Calculated properties

Within r²SCAN, a (0 1 0) slab of alpha-PbF2 in Pnma (d_slab = 5.8 Å) is found to have an IP of 6.30 eV.
Within PW91, the point defect In_P^{×} in InAlPAs in R3m (28-atom simulation cell) (remark: doubtful: the moment doesn't fit the electron count, so bands are partly filled on this k-mesh) is found to have a net spin magnetic moment per cell of 0.694 μ_B and a highest spin magnetic moment among all atomic sites of 0.175 μ_B.
A (11-20) slab of BeGePAs in R3m (d_slab = 9.4 Å) was studied in r²SCAN+D3(BJ), where its IP equals 5.19 eV.
Si2CGe in P63mc was studied in GGA-PBEsol, where its electronic DOS in a window of about ±0.4 eV centered on the Fermi energy equals 0.242 states/eV per atom.
A (11-20) slab of ScCu2N2I in P-6m2 (d_slab = 8.1 Å) was studied in DFT-LDA, where its electronic DOS in a window of about ±0.2 eV centered on the Fermi energy equals 0.716 states/eV per atom.
A neutral Ni vacancy in NiAl4 in C2/m (30-atom cell) was studied in GGA-PBEsol, where its electronic DOS in a window of about ±0.4 eV centered on the Fermi energy equals 0.410 states/eV per atom.
Within r²SCAN+rVV10, a two-dimensional structure of 3R-MoS2 in R3m (4 layers thick) (remark: doubtful) is found to have an IP of 5.51 eV. In experiments on MoS2 (2H monolayer, P63/mmc), the ionisation energy is 6.02 eV (monolayer, UPS).
Within GGA-PBE, Cd3MgZn4S5Se3 in Cm is found to have an average volume per atom of 23.9 Å³/atom.
Within GGA-PBE, the point defect Ta_Ge in HfGe2TiO8 in Cmmm (1 in every 4 substituted) (remark: doubtful) is found to have a net spin magnetic moment per cell of 0.333 μ_B and a highest spin magnetic moment among all atomic sites of 0.099 μ_B.
The (001) surface of Hf3C2N in Immm (9.7 Å film) was studied in GGA-PBEsol, where its average nearest-neighbor distance ⟨d_NN⟩ equals 2.206 Å, its film thickness (nucleus to nucleus) equals 8.013 Å and its minimum nearest-neighbour distance equals 2.144 Å.
Within GGA-PBEsol, a (1 1 0) slab of rock-salt LaSb in Fm-3m (d_slab = 6.8 Å) is found to have an electronic DOS in a window of about ±0.2 eV centered on the Fermi energy of 0.562 states/eV per atom.
A two-dimensional structure of 3R-MoSSe in R3m (1L) was studied in HSE06@PBE (remark: doubtful), where its electron affinity (EA) equals 3.15 eV.